First-principles data

Task: estimate the DFT-HSE06 result for the V(Cs)⁰ defect in ordered Cs₀.₅K₀.₅InI₂ in P2/m (32-atom cell).
Answer: calculated widest gap near the Fermi level 1.658 eV, calculated gap between filled and empty levels 0.738 eV, net spin moment of the cell 1 μB and largest spin moment on one atom 0.363 μB

Q: What does HSEsol give for ordered In₀.₇₅Ga₀.₂₅P in Pmm2?
A: The calculated widest gap near the Fermi level is 1.443 eV and the calculated gap between filled and empty levels is 1.443 eV.
Experimentally, In0.75Ga0.25P (P63mc) has a band gap of 1.6 eV (nanostructure, 10 K, photoluminescence assigned to band-to-band emission).

Q: What does r2SCAN0 give for ordered Zr₀.₇₅Ti₀.₂₅Se₂ in R3̄m?
A: The calculated widest gap near the Fermi level is 1.459 eV and the calculated gap between filled and empty levels is 1.459 eV.

Q: What does SCAN+rVV10 give for the Pt(Si)⁰ defect (site 1 of 2) in ordered TiPtGe₀.₅Si₀.₅ in R3m (48-atom cell)?
A: The calculated widest gap near the Fermi level is 0.635 eV and the calculated gap between filled and empty levels is 0.000 eV.

Task: estimate the DD-RSH-CAM+SOC result for the Cs(Rb) defect in RbCu₂I₃ in Pnma (1 in 8).
Answer: calculated widest gap near the Fermi level 4.502 eV and calculated gap between filled and empty levels 4.502 eV

Task: estimate the DFT-PBEsol result for LiAlPb₂O₆ in R3.
Answer: calculated widest gap near the Fermi level 0.939 eV and calculated gap between filled and empty levels 0.939 eV

Task: estimate the GW (G0W0 from HSE06) result for the S(O) defect (site 2 of 2) in fergusonite LaNbO₄ (1 in 16).
Answer: calculated widest gap near the Fermi level 4.866 eV and calculated gap between filled and empty levels 4.866 eV
Experiment gives LaNbO4 (C2/c) an optical gap of 4.35 eV (from a fit that allows for excitons, at an unstated temperature, by diffuse reflectance, on a powder).

Q: What does DFT-HSE06 give for the Be(B) defect in Mg₃BN₃ in P4/mmm (1 in 8)?
A: The calculated widest gap near the Fermi level is 1.345 eV, the calculated gap between filled and empty levels is 0.000 eV, the net spin moment of the cell is 1 μB and the largest spin moment on one atom is 0.130 μB.

Task: estimate the DFT-HSE06 result for the V(O)⁰ defect in LiBaOH in P4/nmm (32-atom cell).
Answer: calculated widest gap near the Fermi level 2.426 eV, calculated gap between filled and empty levels 0.441 eV, net spin moment of the cell 0.000 μB and largest spin moment on one atom 0.000 μB

Task: estimate the DFT-HSE06 result for Ga4Al4N7P in Cm.
Answer: calculated widest gap near the Fermi level 0.889 eV and calculated gap between filled and empty levels 0.889 eV

Q: What does DFT (LDA) give for LiCuAl₂Se₄ in I4̄?
A: The calculated widest gap near the Fermi level is 1.577 eV and the calculated gap between filled and empty levels is 1.577 eV.

Q: What does DFT-r2SCAN give for the As(S) defect (site 2 of 3) in ordered CdS₀.₆Te₀.₄ in Cm (1 in 9) (remark: doubtful: the moment doesn't fit the electron count, so bands are partly filled on this k-mesh)?
A: The calculated widest gap near the Fermi level is 0.687 eV and the calculated gap between filled and empty levels is 0.000 eV.
Experimentally, CdS0.6Te0.4 (alloy) has an optical gap of 1.54 eV (film, direct allowed transition, Tauc plot).

Task: estimate the mBJ result for NaAg3S2 in Fd-3m.
Answer: calculated widest gap near the Fermi level 1.967 eV and calculated gap between filled and empty levels 1.967 eV

Q: What does DD-RSH-CAM give for NaLa₂C₃O₉F in P6̄m2?
A: The calculated widest gap near the Fermi level is 8.832 eV and the calculated gap between filled and empty levels is 8.832 eV.

Task: estimate the r2SCAN0 result for CdVO₃ in Pnma.
Answer: calculated widest gap near the Fermi level 4.077 eV, calculated gap between filled and empty levels 4.077 eV and largest spin moment on one atom 0.804 μB

Task: estimate the DFT-PBEsol result for the Be(Mg) defect (next to 4 Se) in ordered Mg₀.₄Zn₀.₆S₀.₂Se₀.₈ in Imm2 (1 in 10).
Answer: calculated widest gap near the Fermi level 1.730 eV and calculated gap between filled and empty levels 1.730 eV

Q: What does r2SCAN+rVV10 give for CdZn₂O₃ in I4̄m2?
A: The calculated widest gap near the Fermi level is 0.503 eV and the calculated gap between filled and empty levels is 0.503 eV.

Task: estimate the DFT (LDA) result for KYGeS4 in P21.
Answer: calculated widest gap near the Fermi level 2.364 eV and calculated gap between filled and empty levels 2.364 eV
Experiment gives KYGeS4 (P21) a band gap of 3.15 eV.

Task: estimate the r2SCAN+D3(BJ)-ATM result for the Sn(As) defect (site 1 of 2) in InGa₅P₃As₃ in Pmm2 (1 in 6).
Answer: calculated widest gap near the Fermi level 0.297 eV and calculated gap between filled and empty levels 0.000 eV

Q: What does DFT-HSE06 give for the Y(Sc) defect (site 3 of 5) in Sc₅Cu₅O₁₃ in P1 (20% Y) (remark: doubtful)?
A: The calculated widest gap near the Fermi level is 0.660 eV, the calculated gap between filled and empty levels is 0.510 eV, the net spin moment of the cell is 2 μB and the largest spin moment on one atom is 0.692 μB.

Q: What does PBEsol0 give for a neutral Cs interstitial in Cs2TiSb2 in Ibam (30-atom cell)?
A: The calculated widest gap near the Fermi level is 1.448 eV, the calculated gap between filled and empty levels is 1.448 eV, the net spin moment of the cell is 1 μB and the largest spin moment on one atom is 0.617 μB.

Q: What does DFT (LDA) give for BaCO₃ in Imm2?
A: The calculated widest gap near the Fermi level is 4.069 eV and the calculated gap between filled and empty levels is 4.069 eV.

Q: What does HSE06+D3(BJ) give for the V(S)⁰ defect in AlPS₂Se₂ in P222 (24-atom cell)?
A: The calculated widest gap near the Fermi level is 2.542 eV and the calculated gap between filled and empty levels is 2.542 eV.

Task: estimate the DFT-r2SCAN result for the V(La)⁰ defect (site 2 of 3) in La₆OsI₁₀ in P1̄ (34-atom cell).
Answer: calculated widest gap near the Fermi level 1.093 eV and calculated gap between filled and empty levels 0.378 eV

Q: What does rVV10 give for the N(O) defect (site 1 of 4) in CdSn₃O₄ in P2₁/m (1 in 16)?
A: The calculated widest gap near the Fermi level is 0.418 eV and the calculated gap between filled and empty levels is 0.000 eV.

Task: estimate the DSH result for Tl₂SeCl₂Br₄ in I4/m.
Answer: calculated widest gap near the Fermi level 3.042 eV and calculated gap between filled and empty levels 3.042 eV

Task: estimate the DD-RSH-CAM result for the Al(B)⁰ defect in AlB₄N₅ in I4̄ (30-atom cell).
Answer: calculated widest gap near the Fermi level 5.938 eV and calculated gap between filled and empty levels 5.938 eV

Q: What does DFT-HSE06 give for the Gd(Ta) defect in M'-YTaO₄ (1 in 4)?
A: The calculated widest gap near the Fermi level is 3.676 eV, the calculated gap between filled and empty levels is 1.720 eV, the net spin moment of the cell is 5 μB and the largest spin moment on one atom is 6.819 μB.
In the lab, YTaO4 (P2/c) shows an optical gap of 5.1 eV (at an unstated temperature, from absorption and luminescence, on a powder).

Q: What does DD-r2SCANH give for the Sc(Al)⁰ defect in ordered Sc₀.₄Ga₀.₂Al₀.₄N in R3̄m (40-atom cell)?
A: The calculated widest gap near the Fermi level is 2.498 eV and the calculated gap between filled and empty levels is 2.498 eV.

Q: What does DFT-HSE06 give for LaY₃O₆ in R3?
A: The calculated widest gap near the Fermi level is 5.732 eV and the calculated gap between filled and empty levels is 5.732 eV.

Task: estimate the CAM-B3LYP result for the N(O) defect (next to 1 V) in TaV₃O₁₀ in P4̄m2 (5% N).
Answer: calculated widest gap near the Fermi level 5.189 eV, calculated gap between filled and empty levels 5.189 eV, net spin moment of the cell 1 μB and largest spin moment on one atom 0.653 μB

Task: estimate the r2SCAN+D3(BJ)-ATM result for a neutral Se vacancy (next to 3 Cd and 1 Zn) in Cd3Zn2SSe4 in Cm (30-atom cell).
Answer: calculated widest gap near the Fermi level 1.350 eV and calculated gap between filled and empty levels 1.350 eV